Computed values

| Compound | Space group | Case | Method | Remark | Calculated band gap [eV] | experiment |
|---|---|---|---|---|---|---|
| Y2CaTe3 | - | (010)-oriented film, with a thickness of about 9 Å | HSEsol | - | 0.00 | - |
| tetragonal MoW4Nb5 | P4/mmm | (101) slab, 9.4 Å thin film | HSE | - | 0.00 | - |
| orthorhombic-I ZrO2 | Pbca | - | HSE | - | 5.41 | ZrO2 (phase not stated): band gap = 5.8 eV (gate oxide) |
| monoclinic InBi3Se6 | P21/m | - | N12 | - | 0.31 | Bi1.5In0.5Se3 (alloy, R-3m): band gap = 0.6 eV (film, optical) |
| trigonal TeP2O6F2 | P-3 | - | HSE06+D3 | - | 5.14 | - |
| hexagonal Y3Li | P63/mmc | - | HSE | - | 0.00 | - |
| monoclinic InPt2Ca2 | C2/c | (100) slab, 14.5 Å thin film | HSE | - | 0.00 | - |
| cubic Ga2ScLa | Fm-3m | - | r²SCAN | - | 0.00 | - |
| trigonal Mn2PbO6 | P-31m | - | r²SCAN | not the ground state | 0.66 | - |
| IrKS2 | - | (11-20)-oriented film, slab thickness of about 11 Å, indexed in the ordered cell, K atoms nearest the surface replaced with Cs | HSE | - | 1.37 | - |
| antiperovskite SnSr3O | Pm-3m | - | OFR2 | - | 0.00 | - |
| monoclinic CaP3 | C2/m | (100) slab, 7.9 Å thin film | HSE | - | 0.44 | - |
| monoclinic RbO2F2 | C2/m | (010) slab, 8.8 Å thin film | HSE | - | 1.91 | - |
| tetragonal PdNa2H4 | I4/mmm | (101) slab, 12.3 Å thin film | HISS | - | 4.26 | - |
| tetragonal Ni4Ru | I4/m | - | HSE | - | 0.00 | - |
| Zr6Ti12O | R-3m | (0001) surface, 9.6 Å film | HISS | - | 0.00 | - |
| monoclinic AuPdBa4 | C2/c | (001) slab, 6.4 Å thin film | HSE | - | 0.00 | - |
| NaSrBi | P-62m | (10-10) surface, 14.4 Å film | sX-LDA | - | 0.38 | - |
| tetragonal Pd4MoW | P4/mmm | - | HSE | - | 0.00 | - |
| Co4CuGa5 | P4/mmm | (110) surface, 6.0 Å film | r2SCAN+rVV10 | - | 0.00 | - |
| TiCo6Si6 | P6/mmm | (10-11) surface, 3.6 Å film | HSE | - | 0.00 | - |
| monoclinic Ga3Ni2Ca3 | C2/m | - | HSEsol | - | 0.00 | - |
| rhombohedral BiLi2RbCl6 | R-3 | - | r2SCAN-L | - | 4.05 | - |
| RuNiCu2 | R3m | - | HSE03 | - | 0.00 | - |